Simulation summary

compound, symmetry, case, method, remark, result, experiment
MnZnS2, #156, "Fe_{Mn} center, site fraction 1/9", DFT-LDA, "not the ground state; doubtful: the moment doesn't fit the electron count, so bands are partly filled on this k-mesh", calculated energy separation between the highest filled and lowest empty states 0.000 eV, -
InTe, -, "(110) film, thickness ~11 Å, Pb replacing the outermost In atoms", GGA-PBEsol, -, vacuum work function 3.88 eV, -
Fe2Ni, P-3m1, "(0001) surface, 12.1 Å film", GGA-PBEsol, -, density of states within about 0.2 eV of the Fermi energy 1.172 states/eV per atom; spin polarization near EF -72.35 %; maximum local spin moment 2.961 μ_B, -
Y2Sc4InGaN8, #42, -, GGA-PBE, -, effective mass of electrons 0.28 m_0, -
AlBN2(11-20) surface, #156, 4.3 Å thin film, GGA-PBE, -, calculated band gap 1.55 eV, -
SnSb2Te4, #166, "sheet, 1L", LAK, doubtful: it includes the strain energy of another functional's geometry, E_f -0.05 eV per atom, -
Sr2ScVO6(100) surface, #87, 8.3 Å thin film, DFT-LDA, doubtful: it includes the strain energy of another functional's geometry, γ_surf 1.31 J/m², -
GaAl2P3(11-20) surface, #156, 9.7 Å thin film, GGA-PBEsol, -, EA 4.70 eV, -
NaLiCr2F8, #71, "Pb_{Cr} center, site fraction 1/6", GGA-PBEsol, -, ΔE_sub 2.18 eV, -
WMo3S8, #6, "sheet, 1L", HSE06@PBE, -, calculated band gap 2.41 eV, -
LiSbO3, R-3, -, SevenNet-l3i5 (machine-learned potential), -, volume 11.8 Å3/atom, LiSbO3 (Pnna): volume = 10.78 Å³/atom (diffraction)
W4SeTe7, #6, "Cr_{W} center (site 3 of 4), Cr doping level: 25%", rVV10, doubtful, calculated largest energy gap near the Fermi level 0.305 eV; calculated energy separation between the highest filled and lowest empty states 0.305 eV, -
FePd, #166, -, MACE-MPA-0 (machine-learned potential), -, compression modulus 164 GPa, -
HfZr, #187, "V_{Hf} (q = 0) center, 36-site supercell, μ_Zr at the Zr-rich limit", GGA-PBE, -, formation enthalpy 2.22 eV, -
BiYO2Te, I4mm, "(100) surface, 7.8 Å film", GGA-PBEsol, -, ionization potential (IP) 3.98 eV, -
Ge3SSeTe, #156, "In_{Ge} center (next to 3 S and 3 Se), site fraction 1/12", DFT-LDA, -, ΔE_sub -0.16 eV, -
ZrVSi2(100) surface, #31, 5.5 Å thin film, DFT-LDA, -, average distance from each atom to its closest neighbor 2.438 angstrom; film thickness t from the outermost nuclear positions 3.892 angstrom; minimum distance between any two atoms 2.345 angstrom, -
LiGeSiN3, Cm, -, DFT-LDA, -, calculated band gap 3.84 eV, -
corundum-type In2O3(0001) surface, -, 4.9 Å thin film, GGA-PBE, -, EA 4.42 eV, In2O3 (Ia-3): electron affinity = 4.3 eV
rhombohedral InSe, -, "sheet, 1L", DFT-LDA, -, EA 4.77 eV, "InSe (layered, R3m): electron affinity = 4.45 eV (few layers)"
CsCl-type MgAg, -, -, GGA-PBEsol, -, calculated band gap 0.00 eV, "band gap = 0 eV (metallic, no gap)"
SrZn2Sb2, #164, "Sr_{Zn} (q = 0) center, 30-atom supercell", PBE+D3, -, density of states within about 0.4 eV of the Fermi energy 0.059 states/eV per atom, -
TaNbMo2As8, Cm, -, GGA-PBEsol, -, density of states within about 0.4 eV of the Fermi energy 0.318 states/eV per atom, -
rock-salt PbSe(001) surface, #225, 9.1 Å thin film, GGA-PBEsol, -, calculated band gap 0.68 eV, "bulk PbSe (halite, Fm-3m): band gap = 0.27 eV"
Bi2Sb2Se3Te3, #8, "sheet, 2 ML", HSE06@PBE, doubtful, EA 5.01 eV, -
CoPt2Ni2(010) surface, #44, 3.6 Å thin film, r²SCAN, doubtful: it includes the strain energy of another functional's geometry, γ_surf 2.10 J/m², -
Si, #206, -, GGA-PBE, -, volume 18.5 Å3/atom, volume = 18.26 Å³/atom (diffraction)
PbSn2SSe2, P3m1, -, DFT-LDA, -, E_f -0.46 eV per atom, -
3R-GaSe, -, "sheet, 1L", r2SCAN+rVV10, -, calculated direct band gap 2.593 eV, "GaSe (R3m): band gap = 2.3 eV (film, doped, 3 layers, 77 K, Scanning tunnelling spectroscopy)"
RuIr(11-20) surface, #166, 4.1 Å thin film, PW91, -, γ_surf 3.03 J/m², -
MgCrO4, I41/amd, "(110) surface, 4.7 Å film", GGA-PBEsol, doubtful, γ_surf 0.58 J/m², -
Al4PAs3, #25, "S_{P} center, 1-in-4 doping, with -2.4% equibiaxial strain parallel to (001)", GGA-PBEsol, -, calculated largest energy gap near the Fermi level 0.946 eV; calculated energy separation between the highest filled and lowest empty states 0.000 eV, -